DFT results

We ran r2SCAN+rVV10 on RaHfS3 (I4/mcm, No. 140) and found that its B0 is 81 GPa.
We ran r²SCAN on Cs2Rb (P42/mnm, No. 136) and found that its B0 is 2 GPa.
When 6H-AlN is calculated with r²SCAN, the B0 is 210 GPa. In experiments on AlN (wurtzite, P63mc), the bulk modulus is 202 GPa.
We ran r²SCAN on AlGeTaO6 (P42nm, No. 102) and found that its B0 is 245 GPa.
We ran r²SCAN on Sc6Pd7Al16 (R3m, No. 160) and found that its B0 is 117 GPa.
We ran r2SCAN+rVV10 on Na3ScBr6 (P21/c) and found that its B0 is 23 GPa.
When CrRuB8 (P21212, No. 18) is calculated with r²SCAN, the B0 is 267 GPa.
We ran r²SCAN on MgTi3C2N2 (I4/mmm, No. 139) and found that its B0 is 245 GPa.
When ScTe2 (P-3m1, No. 164) is calculated with r2SCAN+D4, the B0 is 26 GPa.
We ran GGA-PBEsol on PtSiS (Pca21, No. 29) and found that its B0 is 165 GPa.
We ran r²SCAN on YZn12 (I4/mmm, No. 139) and found that its B0 is 95 GPa.
When CdGa2Se4 (R3, No. 146) is calculated with r2SCAN+rVV10, the B0 is 34 GPa. As measured, CdGa2Se4 (defect chalcopyrite, I-4) has a bulk modulus of 42 GPa (high-pressure X-ray diffraction).